monoclinic ordered In0.25Ga0.75N(0 1 0) surface in Cm, 8.2 Å film; HSE06@PBE; E_vac − E_VBM: 6.40 eV
rutile TiO2 in P42/mnm, (100) surface, 6.9 Å film; WC; E_vac − E_VBM: 7.76 eV; vs expt.: TiO2 (P42/mnm): ionisation energy = 8.2 eV ((110) face)
Cs2NF in Imm2, (100) surface, 7.4 Å film; GGA-PBE; E_vac − E_VBM: 4.07 eV
rhombohedral BeGeAs2(11-20) surface in R3m, 7.6 Å film; WC; E_vac − E_VBM: 4.98 eV
TlSbTe2 in R-3m, (11-20) surface, 11.2 Å film; GGA-PBE; E_vac − E_VBM: 4.30 eV
CrSiS3, 2D slab; DFT-LDA (remark: not the ground state); E_vac − E_VBM: 5.91 eV
H2CdO2 in P-3m1, sheet, 2 layers; HSE06@PBE; E_vac − E_VBM: 5.67 eV
trigonal SnPbSSe(11-20) surface in P3m1, 6.2 Å film; GGA-PBEsol; E_vac − E_VBM: 4.85 eV
orthorhombic Nb3N5(0 0 1) surface in Cmcm, 15.5 Å film; GGA-PBE; E_vac − E_VBM: 4.75 eV
CaCl2 in Fm-3m, (111) surface, 11.5 Å film; r²SCAN; E_vac − E_VBM: 7.69 eV
orthorhombic Si2CN4(1 0 0) surface in Aea2, 11.0 Å film; HSE06@PBE; E_vac − E_VBM: 7.46 eV
rhombohedral ordered HgSe0.4Te0.6(11-20) surface in R3m, 4.5 Å film; GGA-PBEsol; E_vac − E_VBM: 5.12 eV
tetragonal SnNa4S4(0 0 1) surface in P-421c, 14.0 Å film; GGA-PBE; E_vac − E_VBM: 5.88 eV
monoclinic WMnO4(0 0 1) surface in P2/c, 7.5 Å film; HSE; E_vac − E_VBM: 6.63 eV
trigonal ordered Cd0.5Zn0.5O(11-20) surface in P3m1, 6.9 Å film; HSE; E_vac − E_VBM: 6.80 eV
orthorhombic Cd3SeS2(1 1 0) surface in Cmc21, 18.8 Å film; r²SCAN; E_vac − E_VBM: 6.22 eV
cuprite Cu2O(1 1 1) surface, 9.9 Å film; HSE; E_vac − E_VBM: 5.76 eV; vs expt.: ionisation energy = 5.78 eV ((111) face, 90 K, 6 eV laser photoemission)
orthorhombic Hg2SiO4 in Fddd, 2D slab, 2 layers; DFT-LDA; E_vac − E_VBM: 7.09 eV
SrSnS3 in Pnma, (010) surface, 5.8 Å film; GGA-PBEsol; E_vac − E_VBM: 6.14 eV
K2MgH2F2 in I4/mmm, (001) surface, 13.3 Å film; GGA-PBE; E_vac − E_VBM: 4.27 eV
Ag2S in Cmcm, (010) surface, 14.8 Å film; r²SCAN; E_vac − E_VBM: 6.14 eV
GaAl2As3 in Imm2, (010) surface, 18.1 Å film; PBE+D4; E_vac − E_VBM: 5.04 eV
rhombohedral AlLiPI(11-20) surface in R3m, 6.3 Å film; DFT-LDA (remark: doubtful: the cells may differ in a second way, such as a distortion that only some of them made, so their differences needn't come from the stated change); E_vac − E_VBM: 5.03 eV
monoclinic PtSn2S4Se2 in C2/m, 2D slab, 2 layers; PBE+D3(BJ); E_vac − E_VBM: 5.97 eV